## trigonal ordered Sn0.375Ge0.3125Si0.3125 (#156), biaxial ε∥ = -1%, (0001) plane
r2SCAN results
lattice constant a: 4.151 Å
lattice constant c: 27.66 Å
density: 4.892 g/cm³
mean distance to the nearest neighbour: 2.514 Å
shortest distance from Si to its first shell of neighbours: 2.371 Å
longest distance from Si to its first shell of neighbours: 2.621 Å

## tetragonal FeIr4Al3 (#123)
r2SCAN results
density of states within about 0.2 eV of the Fermi level: 0.446 states/eV per atom
spin polarisation near the Fermi level: -48.89 %
shear modulus (Hill average): 112.7 GPa
Young's modulus (Hill average): 294.2 GPa
elastic constant C11: 421.0 GPa
elastic constant C12: 141.4 GPa

## monoclinic ZnAl2SnN4 (#6)
r2SCAN results
computed band gap: 1.24 eV

## monoclinic CuAgPO3 (#7)
HSE06 results
mean electron mass: 1.56 m_e

## tetragonal SrLiZnAs2 (#119)
PBEsol results
density of states within about 0.2 eV of the Fermi level: 0.379 states/eV per atom

## tetragonal CrFe2Ni5 (#139), biaxial ε∥ = -3%, (001) plane
MEAM (force field) results
volume: 11.0 Å³/atom

## orthorhombic RuPd2Au6 (#71)
PBEsol results
remark: doubtful
net moment: 0.23 μB/atom

## tetragonal Cu2ZnCl4 (#121)
GFN1-xTB (tight binding) results
elastic constant C33: 34.85 GPa
elastic constant C44: 9.73 GPa
Poisson's ratio (Hill average): 0.352
longitudinal speed of sound in a polycrystal: 3.014 km/s
transverse speed of sound in a polycrystal: 1.441 km/s
elastic Debye temperature: 168.3 K

## YNi2Mg3 (P6/mmm)
PBEsol results
energy of formation: -0.10 eV/atom

## orthorhombic LaPS (#62), uniaxial strain ε = -1.5% along [100]
HSE06 results
longest distance from S to its first shell of neighbours: 3.024 Å
mean transverse strain: 0.304 %

## Pt5S8Se2 (P-3m1), +3% uniaxial strain along [1-100]
rev-vdW-DF2 results
energy relative to the unstrained cell: 7.709 meV/atom
uniaxial stress, positive in tension: 4.428 GPa

## tetragonal FeNiZn4Cd2 (#123)
WC results
density of states within about 0.2 eV of the Fermi level: 0.492 states/eV per atom
spin polarisation near the Fermi level: -31.45 %
largest spin moment on one atom: 2.246 μB

## YMoN3 (Ama2)
PET-OMAD-S (machine-learned potential) results
lowest optical phonon at the zone centre (negative if imaginary): 77.53 cm⁻¹

## Cd3Hg3S2Se4 (P3m1)
r2SCAN results
energy of formation: -0.48 eV/atom

## Ca2NCl (R-3m), +4.5% shear strain between [1-100] and [11-20]
HSE06@PBE results
computed smallest direct gap: 3.604 eV

## Sc3YGaN5 (Imm2)
HSE06 results
computed band gap: 1.49 eV

## tetragonal MoPt3Si2 (#123)
r2SCAN results
density: 14.12 g/cm³
mean distance to the nearest neighbour: 2.639 Å
lattice constant a: 2.837 Å
lattice constant c: 10.77 Å
mean distance from the Pt site to its first shell of neighbours: 2.768 Å

## monoclinic AgBiTe (#15)
r2SCAN+SOC results
remark: doubtful: it includes the strain energy of another functional's geometry
energy of formation: -0.03 eV/atom

## InAl5As5Sb (Cm), +1.6% uniaxial strain along [010]
HSE06 results
longest distance from Al to its first shell of neighbours: 2.649 Å
mean transverse strain: -0.397 %

## monoclinic Y2Co2CIn2 (#12), at a pressure of 10 GPa
LDA results
density of states within about 0.2 eV of the Fermi level: 0.619 states/eV per atom

## hexagonal Co4InNi (#187)
r2SCAN+rVV10 results
elastic constant C13: 103.1 GPa
elastic constant C33: 293.7 GPa
elastic constant C44: 84.09 GPa
largest spin moment on one atom: 2.058 μB
orbital moment of the most magnetic element: 0.081 μB
Poisson's ratio (Hill average): 0.290

## HfMn2As2 (I4/mmm), +1% biaxial strain in the (110) plane, other dimensions held
r2SCAN results
density of states within about 0.2 eV of the Fermi level: 0.769 states/eV per atom
energy relative to the unstrained cell: 3.669 meV/atom
mean in-plane stress, positive in tension: 3.801 GPa

## orthorhombic Al3Ga4N4P3 (#44)
MACE-MPA-0 (machine-learned potential) results
volume: 14.9 Å³/atom

## orthorhombic YInRu2O7 (#74)
r2SCAN results
remark: not the ground state
density of states within about 0.4 eV of the Fermi level: 0.238 states/eV per atom
spin polarisation near the Fermi level: -95.07 %
largest spin moment on one atom: 1.345 μB

## InGa3P3As (R3m)
PBEsol results
volume: 22.0 Å³/atom

## rhombohedral Hf2TlN (#160)
MACE-MPA-0 (machine-learned potential) results
elastic constant C44: 50.09 GPa
Poisson's ratio (Hill average): 0.299
longitudinal speed of sound in a polycrystal: 3.874 km/s
transverse speed of sound in a polycrystal: 2.075 km/s
elastic Debye temperature: 268.3 K

## dreyerite (BiVO4), uniaxial strain ε = +0.75% along [001]
HSE06 results
lattice constant a: 7.291 Å
lattice constant c: 6.468 Å
density: 6.257 g/cm³
mean distance to the nearest neighbour: 1.820 Å
shortest distance from V to its first shell of neighbours: 1.706 Å
longest distance from V to its first shell of neighbours: 1.706 Å
measured: unstrained BiVO4 (dreyerite, I41/amd): density 6.25 g/cm³ (X-ray); unstrained BiVO4 (dreyerite, zircon type, I41/amd): a = 7.303, c = 6.458 Å

## Ni3C (P6322), +0.75% biaxial strain in the (10-10) plane
HSE06 results
volume: 9.6 Å³/atom

## monoclinic AgCd2AlSe4 (#8)
PBEsol results
remark: doubtful: the gap is so narrow that the bands may be inverted
hole mass (harmonic mean over directions): 0.146 m_e

## Ti2Fe (I4/mmm), +1.5% biaxial strain in the (110) plane
optB88-vdW results
density of states within about 0.2 eV of the Fermi level: 1.196 states/eV per atom
mean Fermi velocity: 2.420 10⁵ m/s

## orthorhombic TiPdSi (#62)
PBEsol results
shear modulus (Hill average): 95.05 GPa
Young's modulus (Hill average): 242.9 GPa
Poisson's ratio (Hill average): 0.278
longitudinal speed of sound in a polycrystal: 6.649 km/s
transverse speed of sound in a polycrystal: 3.688 km/s
elastic Debye temperature: 502.2 K

## Ba3SrTa2O9 (P-3m1)
HSE06 results
lattice constant a: 5.944 Å
density: 7.140 g/cm³
mean distance to the nearest neighbour: 2.173 Å
measured: a = 5.95, c = 7.47 Å (powder)